First-principles data

1. sellaite (magnesium fluoride): r2SCANh bulk elastic modulus 107 GPa [expt.: bulk modulus 101.32 GPa (tetragonal)]
2. cubic barium fluoride [Fm-3m, #225]: PET-MAD, Reuss's bound at 300 K, on a structure that the potential relaxed and DFT didn't bulk elastic modulus 57 GPa [expt.: bulk modulus 58.12 GPa (fluorite, 298 K, adiabatic, pulse superposition)]
3. cerium monosulfide [Fm-3m, #225]: PET-OMat, Reuss's bound at 300 K, on a structure that the potential relaxed and DFT didn't bulk elastic modulus 70 GPa [expt.: bulk modulus 82 GPa (static compression)]
4. zinc potassium cyanide [Fd-3m, #227]: DFT-PBE bulk elastic modulus 16 GPa
5. cubic BZO: r2SCAN0 bulk elastic modulus 173 GPa
6. rhombohedral Bi2Te3 [R-3m]: optB88-vdW, Reuss's bound, as under hydrostatic pressure bulk elastic modulus 26 GPa [expt.: bulk modulus 32.5 GPa (alpha, rhombohedral tetradymite)]
7. dysprosium vanadate [I41/amd, #141]: DFT (r2SCAN) bulk elastic modulus 145 GPa [expt.: bulk modulus 118 GPa (powder, high-pressure X-ray diffraction in boron nitride)]
8. ilmenite ferrous titanate [R-3, #148]: PBE+U, under hydrostatic pressure bulk elastic modulus 160 GPa [expt.: bulk modulus 181 GPa (powder, synchrotron X-ray diffraction in a multi-anvil press)]
9. copper [Fm-3m, #225]: SCAN bulk elastic modulus 159 GPa [expt.: bulk modulus 140 GPa (cold-drawn)]
10. molybdenum borocarbide [Cmcm, #63]: r2SCAN+D3 bulk elastic modulus 342 GPa
11. cubic perovskite potassium manganese trifluoride: BLYP bulk elastic modulus 56 GPa [expt.: bulk modulus 64.89 GPa (cubic perovskite, 298 K, adiabatic, from single-crystal elastic constants, ultrasonic pulse)]
12. NaAl11O17 [P63/mmc]: rev-vdW-DF2 bulk elastic modulus 155 GPa [expt.: bulk modulus 150 GPa (beta alumina, ceramic, nominal composition)]
13. calcite calcium carbonate: r2SCAN, Reuss's bound, as under hydrostatic pressure bulk elastic modulus 79 GPa [expt.: bulk modulus 76.1 GPa (Brillouin spectroscopy)]
14. mullite-type AlBO4Pb: PBE+D3, Reuss's bound, as under hydrostatic pressure bulk elastic modulus 72 GPa
15. Cr3Si [Pm-3n]: r2SCAN+D4 bulk elastic modulus 161 GPa
16. delta-aluminum oxide hydroxide [Pmn21, #31]: PBE+D3 bulk elastic modulus 167 GPa [expt.: bulk modulus 152 GPa (powder, static compression)]